How well do first-principles methods describe ZrS (P4/nmm)?

Volume
- calculated, HSE06: 17.68 Å³/atom
- calculated, MS2: 17.79 Å³/atom
- calculated, PBE: 17.99 Å³/atom
- calculated, MS0: 18.05 Å³/atom
- calculated, LDA: 16.94 Å³/atom
- calculated, HSE03: 17.7 Å³/atom
- calculated, PBEsol: 17.29 Å³/atom
- calculated, PET-OMAD-S (machine-learned potential): 17.24 Å³/atom
- calculated, r2SCAN-L: 18.01 Å³/atom
- calculated, SevenNet-l3i5 (machine-learned potential): 18.15 Å³/atom
- calculated, SOGGA: 17.09 Å³/atom
- calculated, r2SCAN: 18 Å³/atom
- calculated, MACE-MPA-0 (machine-learned potential): 18.12 Å³/atom
- calculated, rSCAN: 17.91 Å³/atom
- expt.: 19.88 Å³/atom (diffraction)

Lattice constant c
- calculated, LDA: 5.358 Å
- calculated, PBEsol: 5.405 Å
- calculated, PBE: 5.536 Å
- calculated, r2SCAN: 5.555 Å
- expt.: 6.31 Å (diffraction)

Lattice constant a
- calculated, PBEsol: 3.577 Å
- calculated, LDA: 3.56 Å
- calculated, PBE: 3.607 Å
- calculated, r2SCAN: 3.6 Å
- expt.: 3.55 Å (diffraction)